crystal; space group; system; theory; remark; result; measured
Sr4CrFeO6; C2/m; -; MACE-MPA-0 (machine-learned potential); not the ground state; B0 82 GPa; -
CrB-type TaB; -; -; r2SCAN; -; "unit-cell edge length a 3.282 angstrom; length of lattice vector b 8.699 angstrom; unit cell dimension c 3.155 angstrom"; a = 3.276, b = 8.669, c = 3.157 Å (diffraction, on the paper's own axes)
Mg3HgSe4; Pmn21; Cd replacing Hg (Cd_{Hg}), 1 in 4; DD-RSH-CAM; -; "calculated largest energy gap near the Fermi level 3.218 eV; calculated energy gap between occupied and unoccupied states 3.218 eV"; -
V2MoFe; P4/mmm; Cu replacing Fe (Cu_{Fe}), 1 in 8; PBEsol; -; substitutional energy 0.83 eV; -
(110)-oriented CrIrAl2 surface; Fm-3m; 6.4 Å film; LDA; doubtful: it includes the strain energy of another functional's geometry; γ_surf 2.30 J m⁻²; -
(110)-oriented ZrSnS4 surface; Imma; 10.3 Å film; optB88-vdW; -; ionization energy 6.20 eV; -
La2Pt3NiSi4; P-4m2; neutral Pt antisite on the La site (Pt_{La}), 30-atom cell, from the pure elements; r2SCAN; -; defect formation energy 3.84 eV; -
NbMoPt2Al4; Pmm2; neutral missing Mo atom (V_{Mo}), 32-atom cell, from the pure elements; r2SCAN+SOC; doubtful: it includes the strain energy of another functional's geometry; defect formation energy -0.39 eV; -
TiIr; -; (010) slab, about 8 Å thick ({110} on the underlying tetragonal axes), with Co for the outermost Ir; r2SCAN; -; density of states N(E) averaged over approximately EF ± 0.2 eV 0.963 states/eV per atom; -
FrLuO2; P63/mmc; neutral missing Lu atom (V_{Lu}), 32-atom cell; rMS-RPBEl; doubtful: the cell's symmetry or starting geometry may have kept it from a lower structure; "net spin magnetisation per cell 3 μ_B; maximum site-projected spin moment 0.402 μ_B"; -
NbV2S6; P-31m; -; revTPSS; doubtful: it includes the strain energy of another functional's geometry; heat of formation -0.91 eV/atom; -
Hf2SSe3; -; neutral missing Hf atom (V_{Hf}) (site 3 of 3) in a sheet, 36-atom cell; r2SCAN; doubtful; electron work function 6.24 eV; -
GaAl3AsSb3; P3m1; -; PBEsol; -; "Hill shear modulus 28.07 GPa; VRH Young's modulus 72.04 GPa; single-crystal elastic constant C11 94.45 GPa; single-crystal elastic constant C12 39.84 GPa; single-crystal elastic constant C13 28.24 GPa; single-crystal elastic constant C33 117.4 GPa"; -
Mn2Pd9Al; P4/mmm; neutral missing Pd atom (V_{Pd}) (site 2 of 4), 48-atom cell, from the pure elements; PET-OMat-S (machine-learned potential); -; defect formation energy 1.46 eV; -
CdZn2STe2; Imm2; Br replacing S (Br_{S}), 1 in 5; PBEsol; -; substitutional energy 0.92 eV; -
ZrPdAg; P63/mmc; neutral Pd antisite on the Zr site (Pd_{Zr}), 36-atom cell, from the pure elements; PBEsol; doubtful: the cell's symmetry or starting geometry may have kept it from a lower structure; defect formation energy 1.19 eV; -
Rb2NaLiTe2; P-4m2; I replacing Te (I_{Te}), 1 in 8; PBEsol; -; "calculated largest energy gap near the Fermi level 1.853 eV; calculated energy gap between occupied and unoccupied states 0.000 eV"; -
(010)-oriented α-PbO2-type MgF2 surface; -; 11.1 Å film; sX-LDA; -; ionization energy 10.95 eV; -
(100)-oriented MnCo surface; Pmma; 11.6 Å film; HSE06; doubtful: it includes the strain energy of another functional's geometry; γ_surf 3.33 J m⁻²; -
Ta9Co2S6; P-62m; Fe replacing Co (Fe_{Co}), 1 in 4; PBEsol; -; density of states N(E) averaged over approximately EF ± 0.4 eV 0.508 states/eV per atom; -
(100)-oriented Ca3Cu2Al7 surface; C2/m; 4.5 Å film; r2SCAN; -; density of states N(E) averaged over approximately EF ± 0.2 eV 0.581 states/eV per atom; -
(010)-oriented Zr3B4 surface; Immm; 8.8 Å film; PBEsol; -; γ_surf 3.27 J m⁻²; -
GaAl5As4Sb2; P2; neutral Ga interstitial, 24-atom cell, from the pure elements; r2SCAN; -; defect formation energy 2.68 eV; -
(010)-oriented Al5As3Sb2 surface; Cm; 8.3 Å film; HSE06; -; calculated direct gap Eg,dir 1.803 eV; -